YAl2Ge2 (P-3m1): theory against experiment

Volume. Calculations give 20.5 Å³/atom with r2SCAN+rVV10, 22.6 Å³/atom with vdW-DF2, 20.34 Å³/atom with PET-OMAD-S (machine-learned potential), 20.71 Å³/atom with HSE06, 21.08 Å³/atom with GGA-PBE, 19.65 Å³/atom with LDA, 21.05 Å³/atom with MACE-MPA-0 (machine-learned potential), 20.69 Å³/atom with r²SCAN, 20.33 Å³/atom with GGA-PBEsol, 21.11 Å³/atom with SevenNet-0 (machine-learned potential), 21.1 Å³/atom with PET-OMat-S (machine-learned potential), 21.24 Å³/atom with LAK, 20.75 Å³/atom with PET-MAD-S 1.6 (machine-learned potential) and 21.48 Å³/atom with revPBE. Measurements give 20.52 Å³/atom (diffraction).

Lattice constant c. Calculations give 6.538 Å with GGA-PBEsol, 6.66 Å with r²SCAN and 6.612 Å with GGA-PBE. Measurements give 6.699 Å (diffraction).

Lattice constant a. Calculations give 4.235 Å with r²SCAN, 4.243 Å with GGA-PBEsol and 4.285 Å with GGA-PBE. Measurements give 4.205 Å (diffraction).